Be2Sn2As3P in C2 by G₀W₀@r2SCAN => calculated band gap by G0W0 1.53 eV
Ba3TiO5 in I4/mcm by G₀W₀@r2SCAN => calculated band gap by G0W0 4.74 eV
MgZn2Se3 in Cc, against: ZnSe by G₀W₀@r2SCAN => calculated band gap by G0W0 3.32 eV
ZnIn2GeN4 in Pc by G₀W₀@r2SCAN => calculated band gap by G0W0 1.62 eV
Ge8Te7Se in R3m by G₀W₀@r2SCAN => calculated band gap by G0W0 0.61 eV
Ba3SiO5 in I4/mcm by G₀W₀@r2SCAN => calculated band gap by G0W0 5.69 eV
KAg2AsSe4 in I-42m by G₀W₀@r2SCAN => calculated band gap by G0W0 0.84 eV
CaIrO3-type MgSiO3 by G₀W₀@r2SCAN => calculated band gap by G0W0 8.62 eV [measured: MgSiO3 (enstatite, Pbca): band gap 8.8 eV (300 K, normal-incidence specular reflectance)]
Cd3O2S in Cc by G₀W₀@r2SCAN => calculated band gap by G0W0 1.12 eV
Ba4Bi2O in I4mm by G₀W₀@r2SCAN => calculated band gap by G0W0 1.40 eV
MgZn2Te3 in Imm2, against: water by G₀W₀@r2SCAN => calculated band gap by G0W0 2.94 eV
wurtzite CdTe by G₀W₀@r2SCAN => calculated band gap by G0W0 1.86 eV [measured: CdTe (P63mc): band gap 1.47 eV (film, UV-Vis absorption)]
LiAlTe2 in I-42d by G₀W₀@r2SCAN => calculated band gap by G0W0 3.74 eV
Y3InO6 in Ia-3 by G₀W₀@r2SCAN => calculated band gap by G0W0 4.52 eV [measured: Y1.5In0.5O3 (alloy, Ia-3): band gap 4.7 eV (film, UV-vis transmission)]
NaAlTe3 in P21/c by G₀W₀@r2SCAN => calculated band gap by G0W0 2.16 eV
Mg2HgCdSe4 in I-4 by G₀W₀@r2SCAN => calculated band gap by G0W0 2.50 eV